First-principles data

Measurements on MnGa4 (Im-3m) at ambient pressure find a band gap of 0 eV (a metal, no gap). Within PBEsol+DMFT, MnGa4 in Im-3m (at p = 8 GPa) is found to have a calculated band gap of 0.00 eV.
hafnium tungstate in C2/m was studied in DD-RSH-CAM, where its calculated band gap equals 6.70 eV.
Ti2CoH2 in I4/mmm was studied in WC, where its calculated band gap equals 0.00 eV.
In experiments on unstrained FeSi (cubic, P213), the band gap is 0.06 eV (approximate, below 100 K; gap closes at higher temperature). Within HISS, FeSi in Pm-3m (+1% biaxial strain in the (001) plane) is found to have a calculated band gap of 0.00 eV.
Experiment gives unstrained LaAlO3 (R-3c) a band gap of 5.6 eV (single crystal, optical measurement). Within WC, rhombohedral lanthanum aluminate in R-3c (+2% axial strain along [11-20] at fixed cross-section) is found to have a calculated band gap of 3.64 eV.
Hf2TiSe4S2 in P-1 was studied in HSE06+D3(BJ), where its calculated band gap equals 0.59 eV.
Within DFT (PBEsol), NbCo5 in P-62m (fixed MnCo5 cell) is found to have a calculated band gap of 0.00 eV.
NaBr3 in P-1 was studied in MS-PBEl, where its calculated band gap equals 2.49 eV.
Within LDA (VWN), AgNi2Sn in P4/mmm is found to have a calculated band gap of 0.00 eV.
Measurements on unstrained HfSi2 (Cmcm) find a band gap of 0 eV (metallic, no gap). C49 hafnium disilicide in Cmcm ((010) biaxial strain, ε = +1.5%) was studied in rev-vdW-DF2, where its calculated band gap equals 0.00 eV.
Within HSE06 hybrid DFT, BaSrAl3GaO8 in P3 is found to have a calculated band gap of 5.74 eV.
Measurements on unstrained PbTe (rock salt, Fm-3m) find a band gap of 0.19 eV (4 K, earlier experiment). Within HSE06 hybrid DFT, rock-salt lead telluride (+1.2% [111] uniaxial strain) is found to have a calculated band gap of 1.08 eV.